Benchmark for Pb2WO5 (C2/c)

Band gap: calculated: BLYP 1.62 eV; r²SCAN 2.30 eV; HSE06 2.97 eV; HSE12 3.31 eV; PBEsol 1.55 eV; SOGGA 1.54 eV | expt.: 3.4 eV (powder, UV/Vis reflectance edge)